crystal	symmetry	experiment	theory	net magnetic moment [μB per atom]
Ti$_{6}$PdGaN$_{2}$	No. 225	-	r2SCAN meta-GGA	0.17
YAg$_{3}$Ti$_{4}$O$_{12}$	No. 204	-	r2SCAN meta-GGA	0.10
TlMnPuS$_{3}$	No. 11	-	r2SCAN+rVV10	0.00
La5InGe2	I4/mcm	-	r2SCAN meta-GGA	0.23
HfTiV$_{2}$Ge$_{2}$	No. 107	-	r2SCAN meta-GGA	0.00
MnPd$_{5}$Si	No. 123	-	r2SCAN meta-GGA	0.00
Sr$_{3}$Al$_{2}$NbO$_{9}$	No. 164	-	r2SCAN meta-GGA	0.00
Nb$_{2}$Mo$_{8}$Mn	No. 12	-	r2SCAN meta-GGA	0.00
Sr2YCu2NiO7	Ima2	-	r2SCAN+U	0.00
CaCo$_{2}$In$_{9}$	No. 191	-	r2SCAN meta-GGA	0.00
Rb$_{3}$Ag$_{2}$CrF$_{9}$	No. 164	-	r2SCAN+U	0.27
Na$_{3}$FeSiO$_{4}$(BO$_{3}$)	No. 11	-	r2SCAN+U	0.00
Hg$_{2}$PuF$_{4}$	No. 12	-	r2SCAN meta-GGA	0.00
CeTeCl	No. 62	-	r2SCAN+rVV10	0.00
Cs2Pa3OsO12	R-3m	-	r2SCAN meta-GGA	0.06
MnNiRh$_{4}$Ga$_{2}$	No. 123	-	r2SCAN meta-GGA	0.87
CaNiIr$_{2}$Al$_{4}$	No. 166	-	r2SCAN meta-GGA	0.08
PuHICl	No. 160	-	r2SCAN+rVV10	0.00
CrPd$_{5}$Sb	No. 123	-	r2SCAN meta-GGA	0.00
MgPu$_{2}$I$_{6}$	No. 12	-	r2SCAN+rVV10	1.33
Y$_{4}$Bi$_{3}$	No. 220	-	r2SCAN+rVV10	0.42
Fe$_{4}$IrAl$_{5}$	No. 47	-	r2SCAN meta-GGA	0.00
AcMo(PO$_{4}$)$_{2}$	No. 147	-	r2SCAN+U	0.25
MnCoNiGe	No. 216	MnCoNiGe (alloy, Fm-3m): saturation moment per atom 1.025 μB (5 K, magnetisation isotherm to 50 kOe)	r2SCAN meta-GGA	1.49
ScFe4Ru	F-43m	-	r2SCAN meta-GGA	1.87
Ce$_{2}$Ge$_{3}$O$_{9}$	No. 2	-	r2SCAN+U	0.14
orthorhombic Sc2CrTeO8	No. 65	-	r2SCAN meta-GGA	0.00
K$_{9}$Fe$_{2}$S$_{7}$	No. 198	-	r2SCAN+rVV10	0.00
Ti$_{2}$FeNi$_{9}$	No. 123	-	r2SCAN meta-GGA	0.45
Na3CePu2S6	C2/m	-	r2SCAN meta-GGA	0.92
Ce$_{2}$Pd$_{9}$Sb$_{3}$	No. 63	-	r2SCAN meta-GGA	0.00
K2Co3S4	Fmmm	-	r2SCAN meta-GGA	0.33